Calculated properties

Zn2GeSiN4 [P21], uniaxial strain ∥ [100]: -3% by HSE06@PBE → theoretical minimum direct band gap 3.915 eV
AuPd2 intermetallic [P-3m1] by PET-OMAD-S (machine-learned potential) → cell volume per atom 15.4 Å³/atom
ThCr2Si2-type LaPd2As2, (001)-plane biaxial strain: +4.5% by r2SCAN → a-axis length 4.524 Å, length of lattice vector c 9.923 Å, volumetric mass density 8.203 g/cm^3, average nearest-neighbor distance 2.701 Å, d_min(As–first shell) 2.500 Å, longest As–X distance (X = first-shell neighbor) 2.575 Å
SnGeS2Te2 [Pm], under 4.5 GPa pressure by PBE+D3(BJ) → DOS within ~0.2 eV of EF 0.426 states/eV per atom
tantalum arsenide [P63mc] by r2SCAN → volumetric mass density 11.43 g/cm^3, average nearest-neighbor distance 2.604 Å, a-axis length 3.050 Å, length of lattice vector c 9.227 Å, average nearest-neighbor distance at the 4-coordinate As site 2.655 Å
tantalum tungsten molybdenum phosphide TaWMo3P5 [P3m1] by PET-MAD-S 1.6 (machine-learned potential) → ΔEf -0.69 eV/atom
Mo3CrS4Se4 [P3m1], uniaxial strain ∥ [11-20]: -0.8% by GFN1-xTB (tight binding) (remark: doubtful: it relaxed to a cell whose proportions differ from the given one's by over 8%) → strain energy per atom 0.395 meV atom⁻¹, σ (uniaxial, tension positive) -0.920 GPa
Nb4CN3 [P-3m1], (11-20)-plane biaxial strain: -2.4% by LDA → DOS within ~0.2 eV of EF 0.294 states/eV per atom
PtNiGeSi [P21/m], [001]–[010] shear strain: +6.75% by RPBE → DOS within ~0.2 eV of EF 0.370 states/eV per atom
hafnium zirconium nitride Hf5ZrN6 [P-6m2], (11-20)-plane biaxial strain: -3.6% by PBE → cell volume per atom 11.2 Å³/atom
LiAsSe2 [R-3m] by r2SCAN → volumetric mass density 4.842 g/cm^3, average nearest-neighbor distance 2.723 Å, a-axis length 3.841 Å, average nearest-neighbor distance at the 6-coordinate Li site 2.775 Å
Ge3Ga2Te6 [R3m], (0001)-plane biaxial strain: +2% by rVV10 → theoretical band gap Eg 0.00 eV
cadmium indium aluminum oxide CdInAlO4 [R3m], (0001)-plane biaxial strain: +0.75% by LDA (remark: doubtful) → directional harmonic mean hole mass ⟨1/mh*⟩⁻¹ 2.663 m_0
Ni [Fm-3m], no spin by LDA (remark: doubtful: the average over energy may be far from the value at the Fermi level itself, and can even change the other way) → DOS within ~0.4 eV of EF 2.116 states/eV per atom
potassium silver gallium hydride K2AgGaH6 [Fm-3m], under 3 GPa pressure by rSCAN → DOS within ~0.2 eV of EF 0.085 states/eV per atom
Cd3In intermetallic [Pm-3m] by SevenNet-0 (machine-learned potential) → cell volume per atom 24.4 Å³/atom
CoAg intermetallic [P-6m2] by MACE-MPA-0 (machine-learned potential) (remark: without LO-TO splitting) → highest optical phonon frequency at Γ 189 cm-1
lithium platinum nickel fluoride LiPtNiF6 [P42nm] by PBE+U → a-axis length 4.678 Å, length of lattice vector c 9.803 Å
Ga3BP3Sb [Pmm2] by LDA → cell volume per atom 19.0 Å³/atom
HfO2 [Pca21] by PBEsol (remark: doubtful: it includes the strain energy of another functional's geometry) → ΔEf -3.54 eV/atom [lab value: HfO2 (phase not stated): formation enthalpy -1136 kJ/mol]
titanium tantalum silicide TiTaSi4 [F222] by PBEsol → ΔEf -0.63 eV/atom
In3PAsSb [Cm], (001)-plane biaxial strain: -1.2% by PBE → a-axis length 14.48 Å, cell parameter along the b axis 4.376 Å, length of lattice vector c 12.62 Å, volumetric mass density 5.240 g/cm^3, average nearest-neighbor distance 2.648 Å, d_min(P–first shell) 2.576 Å
CaZrGa2Si2 [Imm2] by PET-OMat-S (machine-learned potential) → cell volume per atom 19.2 Å³/atom
copper cadmium tin oxide Cu2CdSnO4 [C2/m], (100)-plane biaxial strain: -3.6% by PBEsol → longest Sn–X distance (X = first-shell neighbor) 2.102 Å, εzz (z normal to the (100) plane) 2.232 %
chalcopyrite CuInSe2 [I-42d] by PW91 → cell volume per atom 25.4 Å³/atom [lab value: volume 24.30 Å³/atom (293 K, diffraction)]
titanium zirconium oxide TiZrO4 [Cmmm] by MACE-MPA-0+D3(BJ) (machine-learned potential) → ΔEf -3.33 eV/atom [lab value: TiZrO4 (Pbcn): formation enthalpy -2024.1 kJ/mol (298 K)]
hafnium zirconium titanium oxide Hf2ZrTiO8 [P-42m], (001)-plane biaxial strain: -1.5% by HSE06 → theoretical minimum direct band gap 5.217 eV
hafnium zirconium niobium nitride Hf2ZrNb3N6 [P3m1], ε_biax = +2% in the (0001) plane, all other strains zero by LDA → average nearest-neighbor distance 2.227 Å, d_min(Hf–first shell) 2.226 Å, longest Hf–X distance (X = first-shell neighbor) 2.247 Å
rock-salt SnS [Fm-3m], +2% biaxial strain in the (001) plane by PBE → cell volume per atom 25.8 Å³/atom [lab value: unstrained SnS (Fm-3m): volume 24.39 Å³/atom (diffraction)]
Ti2AgAl intermetallic [P4/mmm] by PET-OMat-S (machine-learned potential) → K0 107 GPa
PbHfNP, ultrathin sheet, in-plane strain: -3%, biaxial by PBE → DOS within ~0.2 eV of EF 0.493 states/eV per atom
titanium orthosilicate [Fmmm] by PBE (remark: doubtful) → electron effective mass 1.36 m_0